Within r2SCAN+D3(BJ), TiS3 (space group Cmcm) is found to have a mean atomic volume of 18.7 Å^3/atom. In the lab, TiS3 (P21/m) shows a volume of 18.12 Å³/atom (293 K, diffraction).